Simulation summary

With optPBE-vdW, we obtain for gamma-PdCl2 a mean atomic volume of 23 Å3/atom. Experimentally, PdCl2 (Pnnm) has a volume of 23.33 Å³/atom (diffraction).

With BLYP, we obtain for AlGeSb [P-3m1] a mean atomic volume of 30 Å3/atom.

Calculations on NaCrSe2 [P-3m1] with RPA@r2SCAN (remark: doubtful: it includes the strain energy of another functional's geometry) yield a heat of formation of -1.1 eV per atom.

Calculations on In2NbSbO8 [P2] with DFT-LDA yield a theoretical lowest direct band-gap energy E_dir of 2.671 eV.

Calculations on ScAgSe2 [R-3m] with GGA-PBEsol yield a theoretical energy gap of 0.8 eV.

Calculations on AgIn5 [I4/mcm] with DFT-LDA (remark: doubtful: it includes the strain energy of another functional's geometry) yield a heat of formation of 0.0 eV per atom.

With r2SCAN-L, we obtain for Na2GeMoN4 [I-4] a mean atomic volume of 14 Å3/atom.

Calculations on Ag2Cu2Al [Imm2] (-1% uniaxial strain along [100]) with r²SCAN yield a density of states within about 0.2 eV of the Fermi energy of 0.258 states/eV per atom and a uniaxial stress (tension positive) of -0.593 GPa.

Calculations on MgLa2SiO6 [R-3] with vdW-DF-cx yield a hole eff. mass (directional harmonic avg.) of 1.826 mₑ.

With GGA-PBEsol, we obtain for Ba4GaTaO8 [Cmmm] an onset energy of strong light absorption (abs. coeff. 10/μm) of 4.204 eV, a reflectivity at 589 nm of 15.22 %, a refractive index at a wavelength of 589 nm of 2.279, a k at 589 nm of 0.000, a refractive index at a wavelength of 193 nm of 2.095 and a k at 193 nm of 1.039.

Calculations on Ta2Ag [Fmmm] with r²SCAN yield a mass density of 14.69 g/cc, a mean nearest-neighbor separation of 2.806 Å, a unit-cell edge length a of 3.529 Å, a unit-cell parameter b of 4.362 Å, a lattice parameter c of 13.80 Å and a mean distance d_avg of the 14 nearest atoms from the Ta site of 3.032 Å.

With HSE, we obtain for MgCdTe2 [Amm2] (+1% uniaxial strain along [010]) an onset energy of strong light absorption (abs. coeff. 10/μm) of 3.233 eV, a reflectivity at 589 nm of 20.08 %, a refractive index at a wavelength of 589 nm of 2.624, a k at 589 nm of 0.003, a refractive index at a wavelength of 193 nm of 2.333 and a k at 193 nm of 2.200.